1. CaTiO$_{3}$ in R$\bar{3}$c, #167: r2SCANh formation energy from the elements -3.46 eV per atom [experiment: CaTiO3 (perovskite, Pnma): formation enthalpy -1658.5 kJ/mol (298 K)]
2. In$_{2}$AsP in I$\bar{4}$2d, #122: r2SCAN+rVV10 formation energy from the elements -0.35 eV per atom
3. Mg3TiNi8Ge4 in Pm-3m: r²SCAN formation energy from the elements -0.32 eV per atom
4. CuCoTe$_{2}$ in P$\bar{3}$m1, #164: r²SCAN formation energy from the elements -0.02 eV per atom
5. CuIn$_{2}$AlO$_{5}$ in P$\bar{6}$m2, #187: r²SCAN formation energy from the elements -2.00 eV per atom
6. Nd$_{2}$BeBO$_{2}$ in Immm, #71: r²SCAN formation energy from the elements -1.80 eV per atom
7. MgPt2O4 in P42/mmc: r²SCAN formation energy from the elements -1.02 eV per atom
8. GeS$_{2}$ in I$\bar{4}$2d, #122: HSE formation energy from the elements -0.38 eV per atom [experiment: GeS2 (P21/c): formation enthalpy -125 kJ/mol (at 298 K, by fluorine bomb calorimetry)]
9. Bi$_{3}$RuO$_{7}$ in P$\bar{1}$, #2: HSE formation energy from the elements -1.07 eV per atom
10. Cu3ZrO4 in C2/m: r2SCAN+U formation energy from the elements -1.76 eV per atom
11. BaPt$_{3}$ in R$\bar{3}$m, #166: r²SCAN formation energy from the elements -0.72 eV per atom
12. AgAuIn2S4 in I-4: r²SCAN formation energy from the elements -0.48 eV per atom